Calculated properties

DFT-PBE predicts that beta-TaNO [P21/c] has an average volume per atom of 10.9 Å³ per atom. In experiments on TaNO (P21/c), the volume is 10.76 Å³/atom (diffraction).